We ran PBEsol on hexagonal ordered Si₀.₅Ge₀.₅ [P6̄m2] and found that its polycrystalline shear modulus in the Voigt-Reuss-Hill approximation is 56.19 GPa, its Young's modulus (Voigt–Reuss–Hill average) is 137.1 GPa, its single-crystal elastic constant C11 is 167.7 GPa, its single-crystal elastic constant C12 is 45.79 GPa and its single-crystal elastic constant C13 is 29.48 GPa.
When trigonal Ti₄Mo₂CN [P3̄m1] is calculated with SevenNet-0 (machine-learned potential) (remark: doubtful: it relaxed to a cell whose proportions differ from the given one's by over 8%), the formation energy is -0.79 eV/atom.
When clausthalite (lead(II) selenide) is calculated with GFN1-xTB (tight binding), the volume is 26.0 Å3/atom. In the lab, it shows a volume of 28.71 Å³/atom (diffraction).
We ran PBEsol on cubic aluminium phosphide (+0.8% strain applied along the [001] axis) and found that its hole eff. mass (directional harmonic avg.) is 0.342 m_e, its polycrystalline shear modulus in the Voigt-Reuss-Hill approximation is 45.98 GPa, its Young's modulus (Voigt–Reuss–Hill average) is 117.1 GPa, its elastic strain energy is 0.339 meV/atom and its stress along the uniaxial loading direction (positive for tension) is 0.678 GPa.
We ran vdW-DF on antifluorite Na2S [Fm-3m] (-1% biaxial strain in the (001) plane) and found that its elastic strain energy is 0.863 meV/atom and its mean biaxial stress (tension positive) is -0.582 GPa.
When cubic Sc₃PbSe₄ (scandium lead selenide) [Pm3̄m] is calculated with LAK (remark: doubtful: it includes the strain energy of another functional's geometry), the formation energy is -1.17 eV/atom.
We ran PBEsol on CdZnSe2 [P3m1] and found that its single-crystal elastic constant C33 is 105.8 GPa, its single-crystal elastic constant C44 is 16.79 GPa, its Hill-averaged Poisson ratio is 0.344, its longitudinal sound velocity v_l (polycrystalline) is 3.871 km/s, its v_t (polycrystal) is 1.886 km/s and its elastic-constant Debye temperature T_D is 215.1 K.
We ran r2SCAN+D3(BJ) on CdCl2-type cadmium(II) bromide [R3̄m] (biaxially strained by -1.2% in the (0001) plane) and found that its calculated band gap is 3.41 eV. As measured, unstrained CdBr2 (R-3m) has a band gap of 4.47 eV.
We ran LDA on tetragonal AlB₂N₃ [I4̄m2] (biaxially strained by -0.5% in the (100) plane) and found that its calculated direct gap E_g,dir is 3.419 eV.
We ran PET-OMAD-S (machine-learned potential) on B2 AgCd (+2.4% strain applied along the [111] axis) and found that its elastic strain energy is 3.850 meV/atom and its stress along the uniaxial loading direction (positive for tension) is 2.706 GPa.
When trigonal BaAlGeH [P3m1] is calculated with HSE06@PBE, the calculated direct gap E_g,dir is 1.718 eV.
When rutile platinum(IV) oxide is calculated with PBEsol, the volume is 10.9 Å3/atom.